Computed values

## Hf2Ag (space group I4/mmm)
DFT (LDA) results
remark: without LO-TO splitting
top optical phonon: 163 cm⁻¹

## InGaSeTe (space group R3m), biaxially strained by +0.5% in the (0001) plane
PET-OMAD-S+D3(BJ) (machine-learned potential) results
remark: without LO-TO splitting
top optical phonon: 249 cm⁻¹

## HfTaO4 (space group P21/c)
MACE-MPA-0 (machine-learned potential) results
remark: without LO-TO splitting
top optical phonon: 601 cm⁻¹

## Sr<sub>2</sub>RuNbO<sub>6</sub> (space group P4/mmm)
MACE-MPA-0 (machine-learned potential) results
remark: without LO-TO splitting
top optical phonon: 675 cm⁻¹

## LaAgO<sub>2</sub> (space group R-3m), uniaxial [0001] strain of +2%
DFT-r2SCAN results
remark: without LO-TO splitting
top optical phonon: 560 cm⁻¹

## cinnabar (mercury(II) sulfide), biaxially strained by -1% in the (0001) plane
revPBE+D3(BJ) results
remark: without LO-TO splitting
top optical phonon: 311 cm⁻¹
expt.: unstrained HgS (cinnabar, P3121): highest zone-centre phonon 347.6 cm⁻¹ (powder, Raman spectroscopy)

## NbWS<sub>4</sub> (space group P-6m2), biaxially strained by -1% in the (0001) plane
PBE+D3(BJ) results
remark: without LO-TO splitting
top optical phonon: 426 cm⁻¹

## wurtzite boron nitride
DFT-PBE results
remark: without LO-TO splitting
top optical phonon: 1114 cm⁻¹
expt.: BN (hexagonal, AA' stacking, P63/mmc): highest zone-centre phonon 1367 cm⁻¹ (infrared spectroscopy)

## Cd<sub>2</sub>LaTaN<sub>4</sub> (space group I-4m2)
MACE-MPA-0 (machine-learned potential) results
remark: without LO-TO splitting
top optical phonon: 604 cm⁻¹

## CoCuNiSn (space group F-43m)
DFT-PBEsol results
remark: without LO-TO splitting
top optical phonon: 229 cm⁻¹

## Pb<sub>2</sub>SnHfO<sub>6</sub> (space group P4mm)
SevenNet-l3i5 (machine-learned potential) results
remark: without LO-TO splitting
top optical phonon: 733 cm⁻¹

## MoSi2-type AlAu2 (space group I4/mmm)
DFT-PBE results
remark: without LO-TO splitting
top optical phonon: 242 cm⁻¹